ordered Ga0.875Al0.125P (#8), substitutional boron on the gallium site (site 2 of 7), B doping level: 14.3% by revPBE0 → computed widest gap near the Fermi level 2.004 eV, computed gap between filled and empty levels 2.004 eV
Y3Sc3In2N8 (#10), neutral vacant indium site (site 2 of 2), 32-atom supercell by MS0 → computed widest gap near the Fermi level 0.584 eV, computed gap between filled and empty levels 0.000 eV
Na2MnGeO4 (#7) by HSE06 → computed widest gap near the Fermi level 2.993 eV, computed gap between filled and empty levels 2.993 eV, largest spin moment on one atom 4.253 μB
Mg5MnS6 (#12) by HSE12 → computed widest gap near the Fermi level 3.437 eV, computed gap between filled and empty levels 3.437 eV, largest spin moment on one atom 4.602 μB
SbAsS3 (#62), substitutional lead on the antimony site, 1-in-8 replacement by r2SCAN+rVV10 (remark: doubtful: the cells may differ in a second way, such as a distortion that only some of them made, so their differences needn't come from the stated change) → computed widest gap near the Fermi level 1.439 eV, computed gap between filled and empty levels 0.000 eV; vs measured: SbAsS3 (amorphous): optical gap 1.87 eV (film, 298 K, indirect allowed Tauc fit, after 532 nm laser illumination, optical transmission)
Ca2Ga2O5 (#46), substitutional manganese on the calcium site, 1-in-8 replacement by PBEsol → computed widest gap near the Fermi level 1.004 eV, computed gap between filled and empty levels 1.004 eV
AgTl3Te2 (#14), substitutional mercury on the thallium site (12-fold site), 1-in-12 replacement by HSE06 → computed widest gap near the Fermi level 0.826 eV, computed gap between filled and empty levels 0.000 eV
MgCdZnO3 (#115), neutral zinc on the magnesium site, 48-atom supercell by DD-PBE0 → computed widest gap near the Fermi level 2.800 eV, computed gap between filled and empty levels 2.800 eV
Ba2CdSb2 (Ibam) by HSE06 → computed widest gap near the Fermi level 0.775 eV, computed gap between filled and empty levels 0.775 eV
In2CrMnO6 (#1) by HSE06 → computed widest gap near the Fermi level 2.358 eV, computed gap between filled and empty levels 2.358 eV, largest spin moment on one atom 3.517 μB
Lu2ZnO4 (C2/m), Cd substituting for Zn, 1 in 4 by LMBJ → computed widest gap near the Fermi level 4.389 eV, computed gap between filled and empty levels 4.389 eV
Ge8SSe3Te4 (#6) by optB86b-vdW → computed widest gap near the Fermi level 0.601 eV, computed gap between filled and empty levels 0.601 eV
TlCuSe (#129), neutral vacant selenium site, 24-atom supercell by TASK → computed widest gap near the Fermi level 0.725 eV, computed gap between filled and empty levels 0.725 eV; vs measured: TlCuSe (P4/nmm): band gap 0.56 eV (polycrystal, doped, Arrhenius fit of Hall carrier density)
copper zinc tin sulfide (Cu2ZnSnS4) (#82), substitutional silicon on the tin site, Si doping level: 12.5% by DD-r2SCANH → computed widest gap near the Fermi level 1.509 eV, computed gap between filled and empty levels 1.509 eV
K2PbHfSe4 (#10), substitutional yttrium on the hafnium site, 1-in-4 replacement by PBEsol → computed widest gap near the Fermi level 0.759 eV, computed gap between filled and empty levels 0.000 eV
TlHfS2F (P21/m), neutral Hf vacancy, 30-atom cell by DD-RSH-CAM → computed widest gap near the Fermi level 2.234 eV, computed gap between filled and empty levels 2.234 eV
BaGeP2 (#122), neutral vacant phosphorus site, 32-atom supercell by r2SCAN+SOC → computed widest gap near the Fermi level 0.700 eV, computed gap between filled and empty levels 0.000 eV
SrAg2SeTe (#156), neutral tellurium on the selenium site, 30-atom supercell by GW (G0W0@r2SCAN) → computed widest gap near the Fermi level 1.282 eV, computed gap between filled and empty levels 1.282 eV
YInAl6N8 (#6) by TASK → computed widest gap near the Fermi level 3.005 eV, computed gap between filled and empty levels 3.005 eV
Mg3Zn5S5Se3 (#156), substitutional iodine on the selenium site (site 3 of 3), 1-in-12 replacement by HSE06 → computed widest gap near the Fermi level 2.354 eV, computed gap between filled and empty levels 0.000 eV
ilmenite-type CuVO3 (#148), substitutional iron on the vanadium site, 1-in-8 replacement by r2SCAN-L → computed widest gap near the Fermi level 0.373 eV, computed gap between filled and empty levels 0.000 eV
SbAs3Te6 (P21/m), S substituting for Sb, 1 in 4 by HSE06+D3(BJ) → computed widest gap near the Fermi level 0.579 eV, computed gap between filled and empty levels 0.000 eV
Rb2CuAuCl2Br4 (#139), substitutional selenium on the bromine site, 1-in-12 replacement by r²SCAN (remark: doubtful) → computed widest gap near the Fermi level 1.319 eV
strontium gallium sulfide (SrGa2S4) (#66) by optB88-vdW → computed widest gap near the Fermi level 2.658 eV, computed gap between filled and empty levels 2.658 eV; vs measured: SrGa2S4 (orthorhombic, Fddd): band gap 4.4 eV
Y3Sc2AlN6 (#8), substitutional phosphorus on the nitrogen site (next to 2 Al and 4 Y), P doping level: 8.33% by TASK → computed widest gap near the Fermi level 1.142 eV, computed gap between filled and empty levels 1.142 eV
cadmium orthostannate (Cd2SnO4) (#55), substitutional germanium on the cadmium site, Ge doping level: 12.5% by HSE06 → computed widest gap near the Fermi level 1.353 eV, computed gap between filled and empty levels 1.353 eV
MgAl2Se4 (I-42m) by PBE0 → computed widest gap near the Fermi level 3.748 eV, computed gap between filled and empty levels 3.748 eV
Ca2CrNbO6 (#14), neutral vacant chromium site, 40-atom supercell by HISS (remark: not the ground state) → computed widest gap near the Fermi level 2.649 eV, computed gap between filled and empty levels 2.649 eV, net spin moment of the cell 6 μB, largest spin moment on one atom 1.796 μB
Ga7Te10 (R32) by r²SCAN → computed widest gap near the Fermi level 1.181 eV, computed gap between filled and empty levels 1.181 eV
InBiTe (#62) by PBEsol → computed widest gap near the Fermi level 0.259 eV, computed gap between filled and empty levels 0.259 eV
scandium sesquiselenide (Sc2Se3) (#70), substitutional tellurium on the selenium site (site 1 of 2), 1-in-24 replacement by HSEsol → computed widest gap near the Fermi level 1.284 eV, computed gap between filled and empty levels 1.284 eV; vs measured: undoped Sc2Se3 (Fddd): band gap 2.13 eV
zircon-type ZrSiO4 by GW (G0W0@r2SCAN) → computed widest gap near the Fermi level 6.963 eV, computed gap between filled and empty levels 6.963 eV; vs measured: band gap 7.1 eV (estimate from synchrotron-excited luminescence spectra)